{"compound": "Fe3Ni", "space_group": "R-3m", "system": "(0001) surface plane, slab thickness = 6.5 Å", "method": "HISS", "work function [eV]": 3.7}
{"compound": "As3BiSe6", "space_group": "P2_1/m", "system": "(010) surface plane, slab thickness = 5.7 Å", "method": "r2SCAN meta-GGA", "ionization potential [eV]": 5.5}
{"compound": "Rh2Ta3V3", "space_group": "R32", "system": "(10-10) surface plane, slab thickness = 4.0 Å", "method": "optB88-vdW", "work function [eV]": 3.9}
{"compound": "CaSi3", "space_group": "I4/mmm", "system": "Bi substituting for Si (site 2 of 2), 1 in 48", "method": "GAM", "density of states within about 0.4 eV of the Fermi level [states/eV per atom]": 0.338}
{"compound": "Al3Ru2", "space_group": "I4/mmm", "system": "(101) surface plane, slab thickness = 6.0 Å", "method": "r2SCAN meta-GGA", "density of states within about 0.2 eV of the Fermi level [states/eV per atom]": 0.465}
{"compound": "IrTi3", "space_group": "Immm", "experimental value": "IrTi3 (Pm-3n): Debye temperature = 239 K (polycrystal, calorimetric, T³ term of the low-temperature heat capacity)", "method": "PET-OMat-S (machine-learned potential)", "shear modulus (Hill average) [GPa]": 67.12, "Young's modulus (Hill average) [GPa]": 175.4, "Poisson's ratio (Hill average)": 0.307, "longitudinal speed of sound in a polycrystal [km/s]": 5.221, "transverse speed of sound in a polycrystal [km/s]": 2.756, "elastic Debye temperature [K]": 365.8}
{"compound": "CuInSn", "space_group": "F-43m", "system": "(110) surface, 17.8 Å film", "method": "DFT (PBEsol)", "surface energy [J/m²]": 0.7}
{"compound": "TiPtIn", "space_group": "P-62m", "method": "BEEF-vdW", "net moment [μB per atom]": 0.1}
{"compound": "AlCo3Zr2", "space_group": "P6_3/mmc", "system": "(10-10) surface plane, slab thickness = 13.1 Å", "method": "HSE06 hybrid DFT", "work function [eV]": 3.7}
{"compound": "Ni2NpSi2", "space_group": "I4/mmm", "system": "lead substitutional on silicon, substitution level 1/16", "method": "SevenNet-0 (machine-learned potential)", "substitution energy [eV]": 2.4}
{"compound": "GeMnZr", "system": "(001) slab, thickness t ≈ 14 Å (ordered-cell indices)", "method": "DFT (PBEsol)", "density of states within about 0.2 eV of the Fermi level [states/eV per atom]": 0.832, "spin polarisation near the Fermi level [%]": 1.23, "largest spin moment on one atom [μB]": 1.437}
{"compound": "AlCOY", "space_group": "P6_3mc", "system": "(11-20) surface plane, slab thickness = 8.6 Å", "method": "N12-SX", "calculated band gap [eV]": 2.0}
{"compound": "I6K2ScTl", "space_group": "R3", "system": "neutral thallium-on-iodine antisite defect (site 1 of 2), 30-atom supercell", "method": "DFT (PBEsol)", "largest shift of a host atom [Å]": 1.568}
{"compound": "CaCr2O6", "space_group": "C2/m", "method": "BLYP", "remark": "doubtful: it includes the strain energy of another functional's geometry", "energy of formation [eV per atom]": -2.3}
{"compound": "Br2Cl4Cs2Mo", "space_group": "I4/mmm", "system": "potassium substitutional on cesium, substitution level 1/8", "method": "r²SCANh", "remark": "doubtful", "calculated widest gap near the Fermi level [eV]": 1.108}
{"compound": "As3Ga2In3Sb2", "space_group": "Imm2", "system": "(010) surface plane, slab thickness = 8.7 Å", "method": "r2SCAN meta-GGA", "mean distance to the nearest neighbour [Å]": 2.598, "distance between the film's outermost nuclei [Å]": 7.419, "shortest distance between two atoms [Å]": 2.434}
{"compound": "Al4O7Sr", "space_group": "C2/c", "system": "sodium substitutional on strontium, substitution level 1/4", "method": "DFT (PBEsol)", "net spin moment of the cell [μB]": 1, "largest spin moment on one atom [μB]": 0.319}
{"compound": "L12 Au3Cu", "system": "molybdenum substitutional on gold, substitution level 1/24", "method": "HSE06 hybrid DFT", "remark": "doubtful: it includes the strain energy of another functional's geometry", "substitution energy [eV]": 1.5}
{"compound": "stannite Cu2HgSiTe4", "space_group": "I-42m", "system": "Ti substituting for Hg, 1 in 4", "method": "PBEsol+DMFT", "largest lasting moment of a d shell in the paramagnet [μB]": 2.000, "largest instantaneous moment of a d shell [μB]": 2.244}
{"compound": "Hf3Se6Te2Zr", "space_group": "P2/m", "system": "neutral hydrogen interstitial defect, vs. pure elements, 24 atoms/cell", "method": "MS1", "remark": "doubtful: it includes the strain energy of another functional's geometry", "defect formation energy [eV]": 0.8}
{"compound": "AlHfNiPd", "space_group": "P6_3mc", "system": "neutral palladium-on-hafnium antisite defect, vs. pure elements, 32 atoms/cell", "method": "PET-OMat-S (machine-learned potential)", "defect formation energy [eV]": 1.4}
{"compound": "As2BaCa2O8", "space_group": "R-3", "system": "neutral calcium vacancy, vs. pure elements, 26 atoms/cell", "method": "SevenNet-l3i5 (machine-learned potential)", "defect formation energy [eV]": 9.3}
{"compound": "Zr2VCo2Cu", "space_group": "C2/m", "method": "HSE12s", "elastic Debye temperature [K]": 417.0}
{"compound": "InSSeZr", "space_group": "R3m", "system": "(11-20) surface plane, slab thickness = 5.4 Å", "method": "DFT-LDA", "density of states within about 0.2 eV of the Fermi level [states/eV per atom]": 0.383}